First-principles data

HSE06 predicts that PdSc3N (I4/mcm) (lattice fixed to that of Sc3PdO) has a density of states within about 0.2 eV of the Fermi level of 0.710 states/eV per atom.
r²SCAN predicts that ZnFe2Y3 (P4/mmm) (remark: doubtful: it relaxed to a cell whose proportions differ from the given one's by over 8%) has a volume of 21.8 Å³ per atom.
PET-MAD-S 1.6 (machine-learned potential) gives CaHe2TiF6 (Fm-3m) a shear modulus (Hill average) of 25.83 GPa, a Young's modulus (Hill average) of 67.14 GPa, an elastic constant C11 of 147.8 GPa, an elastic constant C12 of 9.93 GPa, an elastic constant C44 of 11.47 GPa and a Poisson's ratio (Hill average) of 0.300.
PBEsol gives RuV3 (Pm-3n) a resistivity at 300 K of 28.3 μΩ cm.
TPSS gives NbTaN (P4/nmm) an energy of formation of -0.73 eV per atom.
MS-B86bl gives SnSrBaGe (Amm2) a density of states within about 0.2 eV of the Fermi level of 0.325 states/eV per atom and a mean Fermi velocity of 4.373 10⁵ m/s.
PBEsol predicts that 33R-silicon carbide (R3m) (biaxially strained by +1% in the (11-20) plane) has a lowest optical phonon at the zone centre (negative if imaginary) of 80.96 cm⁻¹, a mean electronic relative permittivity of 7.233 and a long-wavelength refractive index (mean over directions) of 2.689. Measurements on unstrained SiC (phase not stated) find an electronic permittivity of 6.5. Measurements on unstrained SiC (α, P63mc) find a refractive index of 2.68.
HSE06+BSE predicts that γ-lead tetragermanate has a binding energy of the lowest direct exciton of 0.910 eV, an energy of the lowest bright exciton of 4.507 eV and a refractive index at 589 nm with excitons of 2.019. Experiment gives PbGe4O9 (otjisumeite) a refractive index of 1.943 (single crystal, at 589 nm, greatest principal value).
r²SCAN predicts that Cu2TlNaTe2 (P-3m1) has a volume of 25.9 Å³ per atom.
HSE06 gives TlS3Cl (R3m) a computed band gap of 2.77 eV.
r²SCAN gives Pb2Cd2SeTe3 (R3m) (lattice fixed to that of Cd2Hg2SeTe3) a mean distance to the nearest neighbour of 2.759 Å and a mean distance from the Pb site to its 4 nearest neighbours of 2.915 Å.
r²SCAN+rVV10 gives K3CsFr2Br6 (C2/m) a hole mass (harmonic mean over directions) of 1.389 m_e and an energy of mixing from FrKBr2 and CsKBr2 in the R-3m structure of 0.519 meV/atom.
MS0 predicts that Co2TaSb2 (P-3m1) has a volume of 20.0 Å³ per atom.
HSE06 gives Y3AgAl3Ge2 (P-62m) a density of states within about 0.2 eV of the Fermi level of 0.354 states/eV per atom.
HSE06 predicts that TaNa7O6 (R3) has a computed band gap of 4.36 eV.
r²SCAN predicts that Ta3NaRb2O9 (P-3m1) has an energy of formation of -2.84 eV per atom.
PBEsol gives Cu3AsS4 (P-43m) (biaxially strained by +0.8% in the (001) plane) (remark: without LO-TO splitting) a top optical phonon of 328 cm⁻¹.
r²SCAN gives La4Se3O4 (Amm2) (biaxially strained by -0.8% in the (010) plane) a lowest optical phonon at the zone centre (negative if imaginary) of 37.24 cm⁻¹ and a long-wavelength refractive index (mean over directions) of 2.818.
B3PW91 predicts that 1T-hafnium disulphide ((0001) plane strained biaxially by +1.5%, remaining dimensions unchanged) has a computed band gap of 2.46 eV. In the lab, unstrained HfS2 (1T octahedral layered, P-3m1) shows a band gap of 1.96 eV.
r²SCAN predicts that AuAg (Pmma) has a bulk modulus of 127 GPa.
HSE06 predicts that ZnLa2Ca2 (Cmcm) has a computed band gap of 0.00 eV.
BEEF-vdW predicts that PbCaC4N4S4 (C2) has an energy of formation of -0.29 eV per atom.
r²SCAN predicts that CuLaSb (I41md) has a density of states within about 0.2 eV of the Fermi level of 0.649 states/eV per atom, a Drude plasma energy (mean over directions) of 2.727 eV, a Drude plasma energy (in the basal plane) of 2.936 eV, a Drude plasma energy (along c) of 2.251 eV, a resistivity times mean free path, ρλ (mean over directions) of 22.52 10⁻¹⁶ Ω m² and a resistivity times mean free path, ρλ (in the basal plane) of 19.43 10⁻¹⁶ Ω m².
LDA+U predicts that AgCuAl2O4 (P-6m2) (-2.4% biaxial strain in the (0001) plane) (remark: without LO-TO splitting) has a top optical phonon of 863 cm⁻¹.